Calculated properties

According to r2SCAN, PtInSb in P4/nmm, tetragonal has a volume per atom of 22.7 Å³/atom.
At the r2SCAN level, La₃GaC in C2/m, monoclinic shows a volume per atom of 27.2 Å³/atom.
According to r2SCAN+rVV10, In₅GaI₆ in C2/m, monoclinic has a volume per atom of 39.6 Å³/atom.
At the r2SCAN level, SrY2F8 in C2 shows a volume per atom of 12.9 Å³/atom.
At the r2SCAN level, K₂LiAsO₄ in C2/m, monoclinic shows a volume per atom of 14.9 Å³/atom.
At the r2SCAN level, Zr₂SeS₂ in C2/m, monoclinic shows a volume per atom of 21.5 Å³/atom.
At the r2SCAN level, antimony(III,V) oxide (SbO₂) in Pnna, orthorhombic shows a volume per atom of 13.2 Å³/atom. In experiments on SbO2 (Pnna), the volume is 12.77 Å³/atom (diffraction).
According to r2SCAN, MgTaZn₂ in P4/mmm, tetragonal has a volume per atom of 16.1 Å³/atom.